IrCrLa [P21]; GGA-PBE; net magnetization 0.00 μ_B/atom
2H-WSSe [P63mc]; GFN1-xTB (tight binding); average volume per atom 17.8 Å^3/atom
NbTa2N3 [P-62m], (0001) biaxial strain, ε = -1%; GGA-PBE; density of states within about 0.4 eV of the Fermi energy 0.072 states/eV per atom; strain energy per atom 5.696 meV/atom; average of the two in-plane principal stresses (tension taken as positive) -8.000 GPa
strontium titanate (SrTiO3) [P4mm]; MACE-MPA-0 (machine-learned potential); average volume per atom 12.3 Å^3/atom [lab value: SrTiO3 (Pm-3m): volume 11.91 Å³/atom (diffraction)]
NiPdSi2 [Pmn21], ε_[010] = -2.4%, uniaxial; GGA-PBEsol; calculated band gap Eg 0.00 eV
Co6LiP4 [P-6m2], (11-20) in-plane biaxial strain of -3%, no out-of-plane cell relaxation; GGA-PBE; nearest-neighbor distance averaged over all atoms 2.203 Å; shortest Co–neighbor distance in the first coordination shell 2.115 Å; first-shell Co bond distance (max.) 2.590 Å
C40 tungsten disilicide, (0001) biaxial strain, ε = -3.6%; GGA-PBE; average volume per atom 13.0 Å^3/atom [lab value: unstrained WSi2 (I4/mmm): volume 13.48 Å³/atom (diffraction)]
GaInAs2 [Cm]; GGA-PBE; enthalpy of formation -0.30 eV/atom
NiMnC2O6 [R-3]; HSE03; net magnetization 0.30 μ_B/atom
Nb2BiSbS4 [P-3m1], (0001) biaxial strain, ε = -1%; GGA-PBE; lattice strain Δd/d0 of the (0001) planes 0.324 %
BST50 (BaSrTi2O6) [Amm2], ε_[001] = +1.5%, uniaxial; GGA-PBE; average volume per atom 13.0 Å^3/atom
Pd3FeB4 [Cm]; GGA-PBEsol; density of states within about 0.2 eV of the Fermi energy 0.315 states/eV per atom
Cu3AgAs4S4 [Pm]; GGA-PBEsol; enthalpy of formation -0.15 eV/atom
SnSi5 [P3m1]; SevenNet-l3i5 (machine-learned potential); bulk modulus B0 69 GPa
IrRuSi4 [P4/mmm]; GGA-PBE; calculated band gap Eg 0.00 eV
HfZrS4 [P-3m1], +1.5% biaxial strain in the (0001) plane; LDA; average volume per atom 21.2 Å^3/atom
Rh3Co7 [P3m1], -1% biaxial strain in the (0001) plane; PET-OMat-S (machine-learned potential); average volume per atom 11.8 Å^3/atom
TiGeSiO6 [P2], ε_[001] = -1.2%, uniaxial; MACE-MPA-0 (machine-learned potential); strain energy per atom 0.521 meV/atom; σ (uniaxial, tension positive) -0.805 GPa
AlB2-type hafnium diboride [P6/mmm], (0001) biaxial strain, ε = +2.4%; MACE-MPA-0 (machine-learned potential) (remark: without LO-TO splitting); highest Γ-point phonon frequency 666 1/cm
Sn2Ge2SSe3 [Pm], [001]–[100] shear strain: +1.5%; rVV10; orientationally averaged effective hole mass (harmonic average) 0.697 m_e; strain energy per atom 0.258 meV/atom; shear stress τ 0.207 GPa
Ta5SiC6 [P31m]; MACE-MPA-0 (machine-learned potential); elastic stiffness constant C44 91.41 GPa; Poisson's ratio (Voigt–Reuss–Hill average) 0.365; polycrystalline longitudinal sound velocity 5.186 km s⁻¹; polycrystalline shear wave velocity 2.390 km s⁻¹; Debye temperature ΘD from the average sound velocity 344.6 K
AgIn3O2 [R-3m]; LDA; density of states within about 0.2 eV of the Fermi energy 0.470 states/eV per atom
Mo4SSe7 [P3m1]; GFN1-xTB (tight binding) (remark: doubtful: it relaxed to a cell whose proportions differ from the given one's by over 8%); CBM effective mass 0.89 m_e
PtGe3Se3Te [P4/mmm], uniaxially strained by +2% along [110], zero transverse strain; r²SCAN; strain energy per atom 3.045 meV/atom; σ (uniaxial, tension positive) 2.373 GPa
vanadium diiodide (VI2) [P-3m1]; PBE+D3(BJ); elastic stiffness constant C44 8.01 GPa; largest atomic spin magnetic moment 2.627 Bohr magnetons; Poisson's ratio (Voigt–Reuss–Hill average) 0.255
Al3B3N5As [Cm]; HSE06@PBE; calculated smallest direct gap 1.867 eV
CoNi3Si4 [R3], -1% biaxial strain in the (0001) plane; GGA-PBE; cell parameter a 6.297 Å; c lattice constant 7.801 Å; density 6.459 g cm⁻³; nearest-neighbor distance averaged over all atoms 2.345 Å; shortest Co–neighbor distance in the first coordination shell 2.335 Å; first-shell Co bond distance (max.) 2.423 Å
CdMgS2 [R3m], (0001) biaxial strain, ε = +1%; RPBE; lowest Γ-point phonon frequency excluding acoustic modes (imaginary reported as negative) 62.36 1/cm
HfZrTi2Se8 [C222], -2.25% biaxial strain in the (010) plane, other dimensions held; r²SCAN; strain energy per atom 17.86 meV/atom; average of the two in-plane principal stresses (tension taken as positive) -5.258 GPa
Ge2HfN4 [Pm], (010) in-plane biaxial strain of +4.5%, no out-of-plane cell relaxation; GGA-PBEsol; CBM effective mass 0.26 m_e
Hf3N2O3 [Cmcm], at 4 gigapascals; GGA-PBE; orientationally averaged effective hole mass (harmonic average) 0.968 m_e
Mo2Hf2CN3 [R-3m]; optB88-vdW; density of states within about 0.2 eV of the Fermi energy 0.455 states/eV per atom